{"formula": "TaRu2Fe", "sg": "Fm-3m", "xc": "vdW-DF2", "magnetic moment [μB/atom]": 1.1}
{"formula": "Mn2Co3PtNi2", "sg": "Cmmm", "xc": "EV93", "magnetic moment [μB/atom]": 1.7}
{"formula": "(100) PtNi3 surface", "sg": "I4/mmm", "case": "film thickness 3.6 Å", "xc": "r²SCAN+rVV10", "magnetic moment [μB/atom]": 0.7}
{"formula": "double perovskite Ba2NiMoO6", "sg": "Fm-3m", "xc": "r²SCAN+rVV10", "magnetic moment [μB/atom]": 0.2}
{"formula": "TiCo3", "sg": "R-3m", "xc": "DFT (r2SCAN)", "remark": "doubtful", "magnetic moment [μB/atom]": 0.7}
{"formula": "Ca2Cr3O8", "sg": "C2/m", "xc": "DFT (PBEsol)", "magnetic moment [μB/atom]": 0.5}
{"formula": "ZrNbMn2", "sg": "Fm-3m", "xc": "DFT (r2SCAN)", "magnetic moment [μB/atom]": 0.1}
{"formula": "UNI", "sg": "P4/nmm", "case": "isolated sheet, 2-layer", "xc": "DFT (LDA)", "magnetic moment [μB/atom]": 0.7}
{"formula": "FeCr2Se4", "sg": "C2/m", "case": "(110) surface, 6.8 Å film", "xc": "DFT (r2SCAN)", "magnetic moment [μB/atom]": 1.2}
{"formula": "Cr2GaC", "sg": "R-3m", "xc": "DFT (PBEsol)", "magnetic moment [μB/atom]": 0.4}
{"formula": "Co2NiAg", "sg": "I4/mmm", "xc": "DFT (r2SCAN)", "magnetic moment [μB/atom]": 1.1}
{"formula": "Fe2Co2Pd", "case": "(101) film, about 11 Å thick (on the ordered crystal's own axes), with Ir for the outermost Co", "xc": "DFT (PBEsol)", "magnetic moment [μB/atom]": 1.7}
{"formula": "Hf4Mn3Ir", "sg": "Pmmm", "xc": "DFT (LDA)", "magnetic moment [μB/atom]": 0.1}
{"formula": "RbMoBr6", "sg": "R-3m", "xc": "HSEsol", "magnetic moment [μB/atom]": 0.1}
{"formula": "VSe2", "sg": "P63/mmc", "case": "sheet, 4 layers", "xc": "HSE06+D3(BJ)", "magnetic moment [μB/atom]": 0.4}
{"formula": "CoPd", "sg": "P-6m2", "xc": "r²SCAN+rVV10", "magnetic moment [μB/atom]": 1.1, "experimental value": "CoPd (alloy, Fm-3m): saturation moment per atom = 1.165 μB (magnetic induction)"}